crystal  space group  system  method  remark  mean atomic volume [Å3/atom]  measured
Os6AlSi  P4/mmm, #123  -  r²SCAN+rVV10  -  13.8  -
CsRbOsO2F4  Cm, #8  -1.5% (001) biaxial strain  r²SCAN  -  17.5  -
Cu2Au  Cmcm, #63  -  r²SCAN+SOC  -  13.5  -
Ta4NiPd5  Cmmm  -  GGA-PBEsol  -  15.2  -
CdHgS2  I-42d, #122  +1% (100) biaxial strain  r²SCAN-L  -  26.3  -
FeB  P-6m2  -  LDA  -  7.8  FeB (Pnma): volume 8.23 Å³/atom (300 K, diffraction)
MgHfSiO5  C2/c, #15  -  r²SCAN  -  12.8  -
beta-TiCu3  -  -  HSE  -  12.9  -
In2Ga2S3Se  P3m1  at 4.5 GPa  LDA  -  21.5  -
Zr3TiS8  R-3m, #166  at p = 8 GPa  optB88-vdW  -  19.6  -
K2ZnSnBi2  P3m1, #156  -  HISS  -  38.4  -
BaSrRuCdO6  Cm, #8  -  GGA-PBEsol  -  13.7  -
Mg3Pt6CoNi2  C2/m, #12  -  r²SCAN+rVV10  -  14.0  -
BaIrNiZn  R3m, #160  -  r²SCAN+rVV10  -  21.5  -
HfTaWMo  Pmmm, #47  -  GGA-PBEsol  -  17.0  -
MgCo3Mn6O16  P3m1, #156  -  SevenNet-l3i5 (machine-learned potential)  not the ground state  10.7  -